DFT results

r2SCAN meta-GGA run on epsilon-VO(PO4) (Cc, #9) finished: density = 3.29 g/cm³, energy above competing phases = -71 meV/atom, cohesive energy = 5.61 eV/atom
r2SCAN meta-GGA run on monoclinic InGaSe3 (Cc, #9) finished: computed least direct gap = 1.32 eV
r2SCAN with the coupling to phonons run on hexagonal NaRh3B2 (P6/mmm, #191) finished: Sommerfeld coefficient γ in r2SCAN = 4.87 mJ/(mol K²)
HSE06 hybrid DFT run on monoclinic Cs4Pb3F10 (Pc, #7) finished: computed band gap = 4.95 eV
r2SCAN+rVV10 with independent particles and HSE06's gap, at 589 nm run on shannonite Pb2O(CO3), gap: HSE06, wavelength: 589, thickness: 500 finished: refractive index at 589 nm, if that lies below the direct gap = 2.16, birefringence at 589 nm, if that lies below the direct gap = 0.153
r2SCAN meta-GGA run on CeRuGa2 (Cmcm) finished: energy of formation = -0.66 eV per atom
HSE06 hybrid DFT run on monoclinic ZnSe2O4 (P21/c, #14) finished: computed band gap = 2.02 eV
r2SCAN meta-GGA run on orthorhombic MgNiB (Pnma, #62) finished: energy of formation = -0.15 eV per atom
r2SCAN meta-GGA run on orthorhombic Li2TiO3 (Cmc21, #36) finished: electronic permittivity = 3.24, lowest optical vibration at Γ = 158 cm⁻¹, highest vibration at Γ, with the longitudinal shift = 920 cm⁻¹
r2SCAN meta-GGA run on orthorhombic BaH2SeI2 (Pnma, #62) finished: density = 4.33 g/cm³, energy above competing phases = -2 meV/atom, cohesive energy = 3.01 eV/atom
HSE06 hybrid DFT run on rhombohedral K4Te3 (R-3m, #166) finished: computed least direct gap = 2.04 eV
r2SCAN meta-GGA run on Cs3In5Ga4 (I-4m2) finished: energy of formation = -0.26 eV per atom
r2SCAN+rVV10, averaged at 300 K run on cubic InBr (Fm-3m, #225) finished: mean hole mass = 0.29 mₑ
PBEsol, quasi-harmonic to first order run on Th3P4-type La3Se4 finished: mean linear thermal expansion from 300 to 1000 K by PBEsol = 15.3 10⁻⁶/K, mean linear thermal expansion at 300 K by PBEsol = 14.8 10⁻⁶/K, mean Grüneisen parameter at 300 K by PBEsol = 1.99, thermal pressure coefficient at 300 K by PBEsol = 3.18 MPa/K
r2SCAN, averaged at 300 K run on trigonal CaBeAsI (P-3m1, #164) finished: mean hole mass = 0.69 mₑ
r2SCAN, of the electrons alone, at long wavelengths run on CsNaHfF6 (F-43m) finished: refractive index = 1.412, birefringence = 0.000
r2SCAN+rVV10 run on rhombohedral Mg2ScNbO6 (R3, #146) finished: volume = 10.9 Å³ per atom
r2SCAN meta-GGA run on monoclinic Sr2(CO3)F2 (Cm, #8) finished: volume = 14.5 Å³ per atom
r2SCAN meta-GGA run on hexagonal TaBe2 (P6/mmm, #191) finished: energy of formation = -0.23 eV per atom
HSE06 hybrid DFT run on TaO(PO4) (Cc) finished: volume = 13.0 Å³ per atom [experiment: TaO(PO4) (P21/c): volume 14.08 Å³/atom (diffraction)]
r2SCAN+rVV10 run on Ba(BF4)2 (C2/m) finished: volume = 12.3 Å³ per atom [experiment: volume 12.61 Å³/atom (200 K, diffraction)]
r2SCAN+rVV10 run on orthorhombic CsTh2Te6 (Amm2, #38) finished: density = 6.59 g/cm³, energy above competing phases = -54 meV/atom, cohesive energy = 4.47 eV/atom, states at Fermi level = 0.09 per eV per atom
HSE06 hybrid DFT run on monoclinic BiSeI (P21/m, #11) finished: computed band gap = 1.84 eV [experiment: BiSeI (SbSI type, Pnma): band gap 1.32 eV]
r2SCAN, of the electrons alone, at long wavelengths run on K2ScReO6 (Fm-3m) finished: refractive index = 2.252, birefringence = 0.000
DFT (PBEsol) run on SrAs (P-62m) finished: net moment = 0.00 μB per atom
r2SCAN+rVV10 run on AlBiPo (R-3m) finished: energy of formation = -0.11 eV per atom
DD-r2SCANH run on monoclinic Na2MgSiS4 (Pc, #7) finished: excess of the least direct gap over the band gap by DD-r2SCANH = 0.25 eV
r2SCAN meta-GGA run on NaCu4P2 (R-3m) finished: net moment = 0.00 μB per atom
r2SCAN+rVV10 run on cubic Tl3VO4 (I-43m, #217) finished: net moment = 0.00 μB per atom
r2SCAN meta-GGA run on monoclinic Rb2SrHfO4 (Pc, #7) finished: energy of formation = -2.70 eV per atom
r2SCAN+rVV10 run on monoclinic NaTlBi2S4 (P2/m, #10) finished: mean electron mass = 0.21 electron masses
r2SCAN meta-GGA run on cubic K3SbS4 (I-43m, #217) finished: energy of formation = -1.07 eV per atom